Simulation summary

monoclinic copper germanium sulphide
functional: perturbation theory (r2SCAN)
high-frequency dielectric constant used as input to AMSET: 11.5

monoclinic LaMoO4 (space group C2/c)
functional: Boltzmann equation in the hybrid HSE06
remark: without scattering by spins
HSE06 Boltzmann-transport lattice thermal conductivity anisotropy (highest/lowest direction) at 300 K: 1.35
smallest eigenvalue of κ_lat (HSE06, phonon BTE, T = 300 K): 1.96 W m-1 K-1
direction-averaged lattice thermal conductivity κ_lat at 300 K from the HSE06 phonon BTE: 2.29 W m-1 K-1
HSE06 mean lattice thermal conductivity κ_lat at 300 K including boundary scattering in 20 nm grains: 1.57 W m-1 K-1

tetragonal NpRu2Si2 (space group I4/mmm)
functional: r2SCAN
volume: 16.8 Å3/atom
experiment: volume 16.33 Å³/atom (diffraction)

tetragonal PrGeSi (space group I41md)
functional: r2SCAN, from the optical spectrum
conduction-electron plasma energy: 5.58 eV

Ba3In2O5Cl2 (space group I4/mmm)
functional: r2SCAN+rVV10
ρ: 5.88 g/cm^3
decomposition energy (negative if stable): -8 meV/atom
cohesive energy per atom: 5.00 eV per atom

RbTbZnTe3 (space group Cmcm)
functional: r2SCAN+rVV10
G: 13 GPa
modulus of elasticity in tension: 33 GPa

monoclinic SrIrO4 (space group C2/c)
functional: HSE06, on the structure from r2SCAN, of the electrons alone, at long wavelengths
birefringence δ: 0.425
index of refraction (n): 2.227

monoclinic OsSbS (space group P21/c)
functional: r2SCAN+rVV10
ρ: 10.30 g/cm^3
decomposition energy (negative if stable): -51 meV/atom
cohesive energy per atom: 5.17 eV per atom
experiment: density 10.35 g/cm³ (arsenopyrite type, 298 K, X-ray density)

cubic GaMo4S8
functional: LDA
reflectance at a wavelength of 58.4 nm from time-dependent density functional theory: 23.5 %
reflectance at a wavelength of 30.4 nm from time-dependent density functional theory: 0.64 %
TD-DFT optical penetration depth δp at λ = 58.4 nm: 9.2 nm
TD-DFT optical penetration depth δp at λ = 30.4 nm: 16.0 nm

hexagonal Ni3InGe2 (space group P6/mmm), compare: mixture
functional: PBEsol against the same mixture relaxed again
ΔE vs. competing-phase mixture (PBEsol): -6 meV/atom

sulvanite copper niobium selenide (space group P-43m)
functional: HSE06 with spin-orbit coupling
fraction of the CBM spin texture along a single axis (HSE06): 50 %
HSE06 spin splitting at the conduction band minimum: 0.000 meV
HSE06+SOC band gap: 2.16 eV
HSE06 spin splitting at the valence band maximum: 0.000 meV
energy separation between the VBM and the split-off band in HSE06: 0.108 eV
HSE06 linear spin-splitting constant α_CBM: 0.09 eV Å
experiment: band gap 2.14 eV (powder, optical absorption)

rhombohedral Au2Sb3 (space group R-3m)
functional: r2SCAN+D4
magnetization M: 0.00 Bohr magnetons per atom

hexagonal PrFeCo4 (space group P-6m2)
functional: r2SCAN
width of the spectral range with hyperbolic behavior: 0.00 eV
chroma C*: 1
L*: 82
a* (+ red, − green): -1
CIELAB b*: 1
smallest principal plasma frequency ħω_p: 3.32 eV

SiC4N4H10 (space group C2/c)
functional: r2SCAN
bulk modulus K: 38 GPa

monoclinic LaN2 (space group C2/c)
functional: HSE06
formation enthalpy: -0.81 eV per atom

Fe5Ir3 (space group P4/mmm)
functional: Meep, on r2SCAN
dense-line contrast of the mask: 93.6 %
mask-induced best-focus difference between two pitches: 11.4 nm